Simulation summary

With DD-r2SCANH, we obtain for cubic NaCaAlH6 [F-43m] (using the NaSrAlH6 cell parameters) a computed VBM–CBM gap of 4.41 eV.
With PBEsol+DMFT, we obtain for tetragonal Pd2Au [I4/mmm] a computed VBM–CBM gap of 0.00 eV.
Calculations on tetragonal Ir2RhZn [I-4m2] with HSEsol yield a computed VBM–CBM gap of 0.00 eV.
With HSE12, we obtain for TaCo2 [Cmmm] a computed VBM–CBM gap of 0.00 eV.
Calculations on tetragonal KAlSiO4 [I-4] (under biaxial strain of +3.6% in the (110) plane) with HSE06 yield a computed VBM–CBM gap of 6.12 eV.
Calculations on tetragonal SrPtMg2Si [I4mm] with HISS yield a computed VBM–CBM gap of 0.00 eV.
With LDA, we obtain for orthorhombic Sn4PbS2Se3 [Imm2] (P = 1 GPa) a computed VBM–CBM gap of 0.00 eV.
With HSE06, we obtain for tetragonal B2CSe [I-42d] a computed VBM–CBM gap of 1.59 eV.
Calculations on orthorhombic NbCuNi6 [Cmmm] (under biaxial strain of -1% in the (001) plane) with HSE12 yield a computed VBM–CBM gap of 0.00 eV.
Calculations on tetragonal TlGaS2 [I4/mcm] with sX-LDA yield a computed VBM–CBM gap of 0.00 eV. In experiments on TlGaS2 (C2/c), the band gap is 2.45 eV (direct).
Calculations on LaYAuPd [F-43m] (on the lattice of LaYIrPd) with SCAN yield a computed VBM–CBM gap of 0.00 eV.
With HSE06, we obtain for LaAsO4 [I41/a] a computed VBM–CBM gap of 6.35 eV.
Calculations on CuCd2GaTe4 [I-4] with HSE06 yield a computed VBM–CBM gap of 1.26 eV.
With HSE06, we obtain for monoclinic PdCu [C2/m] a computed VBM–CBM gap of 0.00 eV. Measurements on PdCu (Pm-3m) find a band gap of 0 eV (metallic, no gap).
Calculations on trigonal AsNO [P3_2] with MS1 yield a computed VBM–CBM gap of 2.56 eV.
Calculations on monoclinic Ga4Al2N4SbP [Cm] with r2SCAN+SOC yield a computed VBM–CBM gap of 0.00 eV.
Calculations on trigonal InCdGaF6 [P312] (under biaxial strain of +1.2% in the (0001) plane) with GW (G₀W₀@HSE06) yield a computed VBM–CBM gap of 5.83 eV.
Calculations on trigonal RbLiSnCl6 [P312] (ε_biax = +1.6% in the (0001) plane, all other strains zero) with HSE06 yield a computed VBM–CBM gap of 4.44 eV.
With DD-r2SCANH, we obtain for tetragonal LuVO4 [I4_1/a] (using the ScVO4 cell parameters) a computed VBM–CBM gap of 4.78 eV. When unstrained LuVO4 (I41/amd) is measured, the band gap is 3.87 eV (luminescence excitation spectra).
With HSE06, we obtain for LiSrSb [P-6m2] a computed VBM–CBM gap of 0.80 eV.
With LDA, we obtain for rhombohedral ordered Cd0.5Hg0.5S0.5Te0.5 [R3m] (under biaxial strain of -3.6% in the (10-10) plane) a computed VBM–CBM gap of 0.00 eV.
With PBEsol+U, we obtain for Cu2CrO2 [P-3m1] (remark: not the ground state) a computed VBM–CBM gap of 0.00 eV.
With HSE06, we obtain for orthorhombic WIr2 [Cmcm] a computed VBM–CBM gap of 0.00 eV.
With HSE06, we obtain for ZnSe (under biaxial strain of -1% in the (110) plane) a computed VBM–CBM gap of 2.44 eV. Experiment gives unstrained ZnSe (F-43m) a band gap of 2.58 eV (298 K).
Calculations on trigonal Ru2Al2Ge [P-3m1] with HSE06 yield a computed VBM–CBM gap of 0.00 eV.
Calculations on hexagonal TiPdGe [P-6m2] with OFR2 yield a computed VBM–CBM gap of 0.00 eV.
With HSE06, we obtain for rock-salt InAs [Fm-3m] ([110] axis strained uniaxially by -4.5%) a computed VBM–CBM gap of 0.00 eV. In the lab, unstrained InAs (sphalerite, F-43m) shows a band gap of 0.36 eV (at Γ).
Calculations on BaMg3O4 [Cmmm] with r2SCAN+rVV10 yield a computed VBM–CBM gap of 2.85 eV.
With PBEsol, we obtain for monoclinic SiC [Cm] a computed VBM–CBM gap of 0.00 eV. When SiC (4H, P63mc) is measured, the band gap is 3.3 eV (approximate).
With HSE12s+SOC, we obtain for Ti3S [R-3c] a computed VBM–CBM gap of 0.00 eV. Experiment gives Ti3S (phase not stated) a band gap of 0 eV (metallic, no gap).
With HSEsol, we obtain for rhombohedral BaPt3 [R-3m] a computed VBM–CBM gap of 0.00 eV.
Calculations on Mg4RhPd2Au [R-3m] (+1% uniaxial strain along [0001]) with r2SCAN+SOC yield a computed VBM–CBM gap of 0.00 eV.